Computed values

With r2SCAN, we obtain for MnRh6Sn (space group P4/mmm, No. 123) a g(EF) of 0.85 per eV per atom.
Calculations on CaEuI4 (space group P2/m, No. 10) with r²SCAN+rVV10 yield a number of electrons in occupied 5d states per Eu atom of 1.3, a number of electrons in occupied 4f states per Eu atom of 7.0, a mean energy of the filled europium 4f states measured from the valence band edge of -0.09 eV, a number of electrons in occupied 5p states per I atom of 5.5 and a mean energy of the filled iodine 5p states measured from the valence band edge of -3.81 eV.
With r²SCAN+rVV10, we obtain for Ba6Bi3Sb (space group P21/c, No. 14) an E_f of -1.12 eV/atom.
Calculations on Mg2MnPd6 (space group P42/mnm, No. 136) with r2SCAN yield a plasma energy of 4.79 eV, an RMS Fermi velocity of 6.17 ×10⁵ m/s, a ρ·λ of 14.5 ×10⁻¹⁶ Ω m², a minimum plasma energy ħω_p of 3.94 eV, a largest principal value of ωp of 5.16 eV and a resistivity–mean free path product along the best axis of 13.1 ×10⁻¹⁶ Ω m².
With r²SCAN+rVV10 shifted to the HSE06 gap, we obtain for CsYZnTe3 (space group Cmcm, No. 63) a calculated absorption onset relative to the band gap of 0.17 eV, an E_onset (direct absorption, α = 10/μm) of 2.86 eV, an α_dir(589 nm) of 0.00 per μm and a theoretical maximum power conversion efficiency of a 0.5 μm thick solar cell from direct absorption of 14.5 %.
With r2SCAN, we obtain for CeCd3 (space group Fm-3m) a closest Cd–Cd contact distance of 3.16 Å and a distance between the nearest cerium and cadmium atoms of 3.16 Å.
With r2SCAN, we obtain for Tl3HfF7 (space group R3m, No. 160) an elastic stiffness C11 of 52.4 GPa, an elastic stiffness C12 of 24.0 GPa, an elastic stiffness C13 of 18.8 GPa, an elastic stiffness C33 of 60.4 GPa, an elastic stiffness C44 of 4.9 GPa and an elastic stiffness C14 of 2.7 GPa.
With r²SCAN+U, we obtain for olivine LiCoPO4 a net magnetization of 0.00 μB/atom. In experiments on it, the saturation moment per atom is 0.5143 μB (olivine, orthorhombic, along b, pulsed-field magnetization).